Computed values

Q: What does PBE give for Sn<sub>3</sub>Zr<sub>3</sub>N<sub>8</sub> in R-3m?
A: The energy of formation is -0.56 eV/atom.

Task: estimate the PBEsol result for a two-dimensional crystal of GeSb<sub>2</sub>SeTe<sub>3</sub> (biaxial strain ε<sub>∥</sub> = +0.5%) (remark: doubtful).
Answer: ionization energy 4.77 eV

Task: estimate the r2SCAN result for SnGe3 in P3m1 (+0.5% biaxial strain in the (11-20) plane).
Answer: volume 26.0 Å³/atom

Q: What does r2SCAN give for Sn<sub>2</sub>CaSrO<sub>6</sub> in Fm-3m (under 5 GPa) (remark: doubtful)?
A: The hole mass (harmonic mean over directions) is 1.013 m_e.

Q: What does rSCAN give for SnCSi6 in P-42m (+1.5% uniaxial strain along [001])?
A: The volume is 18.8 Å³/atom.

Task: estimate the PBEsol result for CPb<sub>3</sub> in Pm (-2.4% uniaxial strain parallel to [100]).
Answer: volume 28.2 Å³/atom

Q: What does rVV10 give for BiSbAs<sub>2</sub>O<sub>8</sub> in Pm (+2% uniaxial strain parallel to [001])?
A: The energy relative to the unstrained cell is 0.873 meV/atom and the uniaxial stress, positive in tension is 0.935 GPa.

Q: What does LDA give for LaB2O4Cl in P-1 (at 12 GPa)?
A: The theoretical smallest direct gap is 5.044 eV.

Task: estimate the CHGNet 0.3.0 (machine-learned potential) result for Mo<sub>5</sub>Ti in P4/mmm (-2% uniaxial strain parallel to [100]).
Answer: volume 15.8 Å³/atom

Q: What does r2SCAN give for VTiO4 in Cmmm?
A: The net moment is 0.17 μB/atom.

Task: estimate the SevenNet-0+D3(BJ) (machine-learned potential) result for InGa<sub>2</sub>N<sub>3</sub> in Immm (at the lattice parameters of Sc<sub>2</sub>InN<sub>3</sub>).
Answer: lowest optical phonon at the zone centre (negative if imaginary) -278.6 cm⁻¹

Q: What does PBE give for a sheet of YCI (-1.2% biaxial strain in its plane)?
A: The mean distance to the nearest neighbour is 2.254 Å, the height between the outermost atoms is 7.021 Å, the shortest distance from C to its first shell of neighbours is 1.327 Å and the longest distance from C to its first shell of neighbours is 1.327 Å.

Task: estimate the PBEsol result for ZrHfMo2Si4 in Pmm2.
Answer: energy of formation -0.39 eV/atom

Task: estimate the revTPSS result for zincblende GaSb.
Answer: theoretical band gap 0.18 eV
In the lab, it shows a band gap of 0.7 eV (sphalerite).

Q: What does PET-OMAD-S (machine-learned potential) give for VTaO<sub>5</sub> in Cm (+1.5% uniaxial strain parallel to [100])?
A: The energy relative to the unstrained cell is 1.616 meV/atom and the uniaxial stress, positive in tension is 2.720 GPa.

Q: What does PBE give for WP<sub>2</sub> in Cmc2<sub>1</sub> (+2% uniaxial strain parallel to [010])?
A: The lattice constant a is 3.175 Å, the lattice constant b is 11.44 Å, the lattice constant c is 4.976 Å, the density is 9.034 g/cm³, the mean distance to the nearest neighbour is 2.287 Å and the shortest distance from P to its first shell of neighbours is 2.178 Å.
Experimentally, WP2 (orthorhombic Cmc2_1, Cmc21) has a = 3.164, c = 4.98 Å (powder X-ray diffraction, on the paper's own axes). Experimentally, unstrained WP2 (MoP2 type, Cmc21) has a density of 9.17 g/cm³.

Task: estimate the PBE result for cubic perovskite SnSrO<sub>3</sub>.
Answer: volume 14.1 Å³/atom
Measurements on SnSrO3 (Pnma) find a volume of 13.13 Å³/atom (diffraction).

Q: What does GW (G₀W₀@PBE) give for ordered ZrS<sub>1.5</sub>Se<sub>0.5</sub> in P3m1?
A: The theoretical band gap is 1.14 eV.

Task: estimate the LDA result for CaCu5-type Ni<sub>5</sub>La (-0.5% equibiaxial strain in (0001)).
Answer: net moment 0.21 μB/atom

Q: What does PET-OMat-S (machine-learned potential) give for CdHgS2 in P3m1?
A: The volume is 26.6 Å³/atom.

Q: What does r2SCAN give for VK<sub>3</sub>F<sub>7</sub> in P4/mbm?
A: The theoretical gap between filled and empty bands at the mesh's k-points, which can be wider than the band gap (0 if under 0.1 eV) is 0.76 eV.

Q: What does PET-OMAD-S (machine-learned potential) give for TaAlO<sub>4</sub> in Cmmm (-1% equibiaxial strain in (100))?
A: The energy relative to the unstrained cell is 3.939 meV/atom and the mean in-plane stress, positive in tension is -6.249 GPa.

Task: estimate the r2SCAN result for ZnFe<sub>9</sub>Mg<sub>2</sub>O<sub>16</sub> in C222.
Answer: largest spin moment on one atom 4.100 μB

Q: What does rVV10 give for PbSnGe<sub>2</sub>Se<sub>4</sub> in Pm (+1.5% equibiaxial strain in (001))?
A: The hole mass (harmonic mean over directions) is 0.412 m_e, the energy relative to the unstrained cell is 2.802 meV/atom and the mean in-plane stress, positive in tension is 1.089 GPa.